DFT results

* ScAgSSe (space group R3m): HSE06 hybrid DFT computed smallest direct gap 2.776 eV
* ordered SrCaMgAs$_{0.5}$P$_{1.5}$ (space group Cm): r2SCAN meta-GGA volume 25 A^3/atom
* LiLa$_{2}$AuO$_{2}$Se$_{2}$ (space group P$\bar{4}$m2): DFT (PBEsol) K$_{0}$ 75 GPa
* Ti$_{3}$Ge (space group Pm$\bar{3}$m): DFT-LDA mean density of states in a window of roughly ±0.2 eV centred on E$_{F}$ 1.318 states/eV per atom
* Ti$_{2}$CuGe (space group P4/mmm): r²SCAN+rVV10+SOC volume 15 A^3/atom
* SrTiF6 (space group R-3m): DFT-LDA volume 12 A^3/atom
* MgTaIr$_{2}$ (space group I4/mmm): r2SCAN meta-GGA electron-phonon resistivity at 300 K 14 μΩ cm
* ordered In$_{0.5}$Al$_{0.5}$P$_{0.5}$As$_{0.5}$ (space group R3m), (0001) biaxial strain, ε = +1%: GFN1-xTB (tight binding) volume 24 A^3/atom
* RbCsCd2As2 (space group P-3m1): TASK average electron effective mass 0.06 m0
* NaTl$_{2}$GaF$_{6}$ (space group P$\bar{3}$m1): DFT (PBEsol) K$_{0}$ 12 GPa
* Zr2V3Mn (space group R-3m): MS0 mean density of states in a window of roughly ±0.2 eV centred on E$_{F}$ 1.048 states/eV per atom
* Zr$_{4}$CN (space group Cmmm): HSE06 hybrid DFT volume 16 A^3/atom
* ordered Zr$_{0.5}$Ti$_{0.5}$Si (space group Amm2): HSE06 hybrid DFT formation energy from the elements -0.9 eV per atom
* ordered Zn$_{0.5}$Hg$_{1.5}$WO$_{4}$ (space group P1): DFT (PBEsol) harmonic average of the effective mass of holes over crystal directions 0.662 m0, modulus of rigidity (Hill average) 21.42 GPa, Young's modulus (Voigt–Reuss–Hill average) 56.17 GPa, highest Γ-point phonon frequency of the simulation cell 900.1 cm^-1, E$_{mix}$ (ref. Zn$_{2}$WO$_{4}$ and Hg$_{2}$WO$_{4}$, both C2/c) -41.74 meV atom⁻¹, VRH Poisson's ratio 0.311
* ordered Mg$_{0.25}$Cd$_{0.5}$Zn$_{0.25}$Te (space group R3m): HSE06 hybrid DFT computed band gap 1.7 eV
* rhombohedral Sb (space group R-3m), +1% biaxial strain in the (11-20) plane: DFT-LDA volume 30 A^3/atom [observed: unstrained Sb (R-3m): volume = 30.20 Å³/atom (diffraction)]